First-principles data

ωB97X gives InTlF6 (R-3) a calculated lowest direct band-gap energy E_dir of 9.674 eV.
DFT (r2SCAN) predicts that rhombohedral InB₃Al₄N₈ (R3m) has a calculated lowest direct band-gap energy E_dir of 1.169 eV.
r²SCAN+D4 gives monoclinic C₆H₄Br₂S (P2₁/c) (at 1.5 GPa) a calculated lowest direct band-gap energy E_dir of 2.792 eV.
DFT (r2SCAN) gives tetragonal SnCaO₃ (I4/mcm) (in the SrSnO₃ lattice) a calculated lowest direct band-gap energy E_dir of 2.433 eV.
HSEsol gives orthorhombic CdAu₂GeS₄ (Pmn2₁) ((100) in-plane biaxial strain of +1.6%) a calculated lowest direct band-gap energy E_dir of 2.228 eV.
hybrid DFT (HSE06) gives ZnTiF6 (Fm-3m) a calculated lowest direct band-gap energy E_dir of 6.761 eV.
hybrid DFT (HSE06) predicts that monoclinic BiCd₂Ag₃O₆ (C2/m) (remark: doubtful) has a calculated lowest direct band-gap energy E_dir of 0.885 eV.
DD-RSH-CAM gives monoclinic Ti₂Al₂O₇ (C2/c) (at 6 GPa) a calculated lowest direct band-gap energy E_dir of 7.044 eV.
hybrid DFT (HSE06) gives hexagonal La2O3 (P-3m1) (+1.2% shear strain between [0001] and [1-100]) a calculated lowest direct band-gap energy E_dir of 5.434 eV, a strain energy per atom of 0.492 meV/atom and a shear stress σ_s of 0.769 GPa. Experiment gives La2O3 (C-form, Ia-3) an optical gap of 5.6 eV (film, onset of strong absorption, UV absorption edge).
hybrid DFT (HSE06) gives BaSrAgBi (F-43m) (+2% biaxial strain in the (111) plane) a calculated lowest direct band-gap energy E_dir of 0.531 eV, a strain energy per atom of 4.445 meV/atom and an avg. in-plane stress (+ = tension) of 1.049 GPa.
rev-vdW-DF2 gives monoclinic GaScCl₆ (C2) a calculated lowest direct band-gap energy E_dir of 3.147 eV.
mBEEF gives orthorhombic ZrO₂ (Pca2₁) (+4.5% shear deformation between [010] and [100]) a calculated lowest direct band-gap energy E_dir of 4.591 eV. In experiments on unstrained ZrO2 (monoclinic, P21/c), the smallest direct gap is 5.3 eV (electron energy loss spectroscopy).
HSE06+D3 predicts that tetragonal YOBr (P4/nmm) (in the SbOBr lattice) has a calculated lowest direct band-gap energy E_dir of 5.909 eV and a hole effective mass (harmonic mean over directions) of 0.788 m_e.
HSE12 gives spinel Ga₂ZnO₄ a calculated lowest direct band-gap energy E_dir of 5.075 eV.
HSE06+D3 gives triclinic PN₂Cl₅ (P1) a calculated lowest direct band-gap energy E_dir of 4.463 eV.
MS2 predicts that trigonal LiRbSiF₆ (P312) has a calculated lowest direct band-gap energy E_dir of 7.677 eV.
vdW-DF-cx predicts that Ba2Pb4HfO8 (I4/mmm) has a calculated lowest direct band-gap energy E_dir of 1.017 eV.
r²SCAN+rVV10 predicts that triclinic C₈H₆N₂O₂S₄ (P-1) (at 3 GPa) has a calculated lowest direct band-gap energy E_dir of 0.977 eV.
TASK gives double perovskite WCdBa₂O₆ (at 12 GPa) a calculated lowest direct band-gap energy E_dir of 3.948 eV.
r²SCAN+SOC predicts that tetragonal LaSF (P4/nmm) has a calculated lowest direct band-gap energy E_dir of 1.750 eV. In the lab, LaSF (P4/nmm) shows an optical gap of 3.0 eV (tetragonal, PbFCl type, diffuse reflectance).
hybrid DFT (HSE06) predicts that In2O3 (C2/m) (-3% biaxial strain in the (001) plane) has a calculated lowest direct band-gap energy E_dir of 2.351 eV. Experiment gives unstrained In2O3 (cubic, Ia-3) a band gap of 2.8 eV.
MN12-SX predicts that orthorhombic C₆H₆ (Pbca) (biaxially strained by +2.25% in the (010) plane, cell otherwise fixed) has a calculated lowest direct band-gap energy E_dir of 5.419 eV. In experiments on unstrained C6H6 (Pbca), the band gap is 8.0 eV (upper end of the quoted range of measured gaps).
DD-r²SCANH gives BaGa4O7 (Pmn21) a calculated lowest direct band-gap energy E_dir of 6.117 eV.
MGGAC predicts that monoclinic InKP₂S₇ (C2) (at 0.5 GPa) has a calculated lowest direct band-gap energy E_dir of 3.085 eV.
hybrid DFT (HSE06) gives trigonal ScBaO₆I (P312) (in the BaGdO₆I lattice) a calculated lowest direct band-gap energy E_dir of 3.651 eV.
DD-r²SCANH predicts that orthorhombic CIN (Pmmn) has a calculated lowest direct band-gap energy E_dir of 7.182 eV.
DFT (PBEsol) predicts that monoclinic NbLi₃O₄ (C2/m) has a calculated lowest direct band-gap energy E_dir of 2.422 eV.
SCAN+rVV10 predicts that monoclinic RuAsP (P2/m) has a calculated lowest direct band-gap energy E_dir of 0.992 eV.
r²SCANh gives BeO (P42/mnm) (-3% uniaxial strain along [100], other dimensions held) a calculated lowest direct band-gap energy E_dir of 9.323 eV. In experiments on unstrained BeO (wurtzite, P63mc), the band gap is 10.6 eV.
HSE06+D3 predicts that monoclinic C₆H₆O₄ (P2₁) (at 1 GPa) has a calculated lowest direct band-gap energy E_dir of 4.690 eV.
DFT (LDA) gives triclinic C₁₀H₆F₂N₄ (P-1) a calculated lowest direct band-gap energy E_dir of 1.605 eV.
hybrid DFT (HSE06) gives Pb5SSe3Te (R3m) a calculated lowest direct band-gap energy E_dir of 0.906 eV.